Simulation summary

compound & symmetry & system & measured & functional & remark & result \\
\hline
PdTe₂ (palladium telluride) & P3̄m1 & pressure: 2 GPa & - & DFT-PBEsol & - & average DOS within approximately ±0.2 eV of the Fermi level 0.473 states/eV per atom; average electron speed at the Fermi level 6.993 10⁵ m/s \\
Sr₂Fe₂OS₂F₂ & I4/mmm & AFM, alternating (101) planes & Sr2Fe2OS2F2 (I4/mmm): ordered moment 3.3 μB (for Fe, give or take 0.1, taking the structure to be a non-collinear two-k one, at 12 to 20 K, by neutron diffraction, on a powder) & DFT-PBE & - & highest spin magnetic moment among all atomic sites 3.007 μB; energy difference E − E(FM start) 62.42 meV per Fe atom \\
YInAlN₃ (yttrium indium aluminum nitride) & I4mm & pressure: 5 GPa & - & PET-OMAD-S (machine-learned potential) & - & volume 11.7 Å³ per atom \\
rock-salt ScS & - & - & - & DFT-PBEsol & without LO-TO splitting & maximum zone-center phonon frequency (no LO-TO splitting) 325 1/cm \\
AlGaB2As4 & P-42m & - & - & WC & - & bulk modulus 97 GPa \\
Ta6Co6Ni & R-3m & - & - & DFT-PBE & - & ΔE_f -0.25 eV/atom \\
anti-CdCl2-type Cs₂O & R3̄m & -2.25% isotropic strain within the (0001) plane & - & DFT-PBEsol & - & lowest ω_opt(Γ) (< 0 if imaginary) 50.76 1/cm \\
HfZr2TiO8 & Pm & - & - & DFT-PBEsol & - & electron band mass 1.18 m_0 \\
La₃AlC (lanthanum aluminum carbide) & Pm3̄m & - & - & DFT-PBE & - & unit-cell edge length a 5.202 angstrom; density 5.374 g/cc; mean nearest-neighbour distance 2.817 angstrom; minimum distance from C to its nearest neighbors 2.601 angstrom; longest center-to-vertex distance in the C coordination polyhedron 2.601 angstrom \\
Pb₂VReO₆ (lead vanadium rhenium oxide) & C2/m & - & - & PBE+U & - & volume 13.1 Å³ per atom \\
AlB₃N₄ & Pm & [100] axis strained uniaxially by +1% & - & HSE06@PBE & - & calculated direct band gap 5.001 eV \\
ordered SnS₁.₅Se₀.₅ & Imm2 & [100] axis strained uniaxially by -2.4% & - & PET-OMAD-S (machine-learned potential) & - & volume 23.3 Å³ per atom \\
Nd₂ZnTiO₆ (neodymium zinc titanium oxide) & P4/mmm & - & - & rigid-ion Morse (force field) & - & bulk modulus 150 GPa \\
ordered Ge₀.₁₈₇₅Si₀.₈₁₂₅ & Pm & +0.75% isotropic strain within the (001) plane & - & PBE0@PBE & - & calculated direct band gap 1.852 eV \\
hcp Pd & P63/mmc & - & - & DFT-PBE & - & lowest ω_opt(Γ) (< 0 if imaginary) 70.76 1/cm \\
CaTaO3 & Pm-3m & - & - & DFT (LDA) & - & average DOS within approximately ±0.2 eV of the Fermi level 0.222 states/eV per atom \\